VMoSSe3 in P3m1
functional: r2SCAN+rVV10
mean density of states in a window of roughly ±0.2 eV centred on EF: 0.152 states/eV per atom
spin polarisation in the vicinity of the Fermi level: -49.42 %
highest spin magnetic moment among all atomic sites: 1.000 Bohr magnetons

NiCoRuSi6 in P3m1, pressure: 4.5 GPa
functional: DFT (r2SCAN)
mean density of states in a window of roughly ±0.2 eV centred on EF: 0.299 states/eV per atom

Pb3Si7 in I-4m2
functional: LAK
mean density of states in a window of roughly ±0.2 eV centred on EF: 0.312 states/eV per atom

WNbS4, sheet
functional: rev-vdW-DF2
mean density of states in a window of roughly ±0.2 eV centred on EF: 0.476 states/eV per atom

AuCuO2 in R-3m, pressure: 6 GPa
functional: DFT (PBEsol)
mean density of states in a window of roughly ±0.2 eV centred on EF: 0.891 states/eV per atom
average band velocity magnitude at EF: 2.761 10⁵ m/s

CSi7 in Cm
functional: WC
mean density of states in a window of roughly ±0.2 eV centred on EF: 0.069 states/eV per atom

Ni2SiGe in Pmc21, -2.25% uniaxial strain along [010], other dimensions held
functional: DFT (PBEsol)
mean density of states in a window of roughly ±0.2 eV centred on EF: 0.282 states/eV per atom

Sn2InAg5 in Pmm2, pressure: 1 GPa
functional: DFT-LDA
mean density of states in a window of roughly ±0.2 eV centred on EF: 0.263 states/eV per atom

Zn2La in Imma
functional: DFT (PBE)
mean density of states in a window of roughly ±0.2 eV centred on EF: 0.848 states/eV per atom

PbSiGe2 in P-4m2
functional: AM05
remark: doubtful
mean density of states in a window of roughly ±0.2 eV centred on EF: 0.096 states/eV per atom

TiSi in Cmmm
functional: LAK
mean density of states in a window of roughly ±0.2 eV centred on EF: 0.534 states/eV per atom
average band velocity magnitude at EF: 4.883 10⁵ m/s

calcite-type VBO3 in R-3c
functional: DFT (PBEsol)
mean density of states in a window of roughly ±0.2 eV centred on EF: 0.411 states/eV per atom
spin polarisation in the vicinity of the Fermi level: 100 %
highest spin magnetic moment among all atomic sites: 1.903 Bohr magnetons

In4CuAg3 in Pmm2, +0.75% biaxial strain parallel to (001)
functional: DFT-LDA
mean density of states in a window of roughly ±0.2 eV centred on EF: 0.353 states/eV per atom

Cu3Ni in Pmmm
functional: AM05
remark: doubtful
mean density of states in a window of roughly ±0.2 eV centred on EF: 0.536 states/eV per atom

AuCu3-type Pb3La, +1% biaxial strain parallel to (001)
functional: DFT (r2SCAN)
mean density of states in a window of roughly ±0.2 eV centred on EF: 0.637 states/eV per atom
energy difference ΔE with respect to the unstrained lattice: 0.784 meV/atom
average in-plane stress (tensile positive): 0.448 GPa

Pb3Si5 in Amm2
functional: DFT (PBEsol)
mean density of states in a window of roughly ±0.2 eV centred on EF: 0.268 states/eV per atom

Pb4C3Ge in P-4m2
functional: revPBE
mean density of states in a window of roughly ±0.2 eV centred on EF: 0.188 states/eV per atom

CdPbTe2 in Cm
functional: DFT-LDA
remark: doubtful
mean density of states in a window of roughly ±0.2 eV centred on EF: 0.230 states/eV per atom

GeSi7 in R3
functional: DFT (PBE)
mean density of states in a window of roughly ±0.2 eV centred on EF: 0.100 states/eV per atom

Ba2AlTaSe6 in P4/mmm
functional: DFT (PBE)
mean density of states in a window of roughly ±0.2 eV centred on EF: 0.221 states/eV per atom

ZrNbSiO6 in P3m1
functional: DFT (PBE)
mean density of states in a window of roughly ±0.2 eV centred on EF: 0.641 states/eV per atom

AgO in P42/mmc
functional: DFT-LDA
mean density of states in a window of roughly ±0.2 eV centred on EF: 0.444 states/eV per atom
average band velocity magnitude at EF: 3.597 10⁵ m/s

CsCl-type RuAl
functional: optB88-vdW
mean density of states in a window of roughly ±0.2 eV centred on EF: 0.814 states/eV per atom
average band velocity magnitude at EF: 5.424 10⁵ m/s
shear modulus (VRH average): 103.0 GPa
Hill-averaged Young's modulus: 263.8 GPa
elastic stiffness constant C11: 313.4 GPa
elastic stiffness constant C12: 143.7 GPa
experimental value: shear modulus 106 GPa (polycrystal, experimental column of Table 8), Young's modulus 267 GPa (B2)

VNb in Cmmm
functional: vdW-DF-cx
mean density of states in a window of roughly ±0.2 eV centred on EF: 1.549 states/eV per atom
average band velocity magnitude at EF: 4.110 10⁵ m/s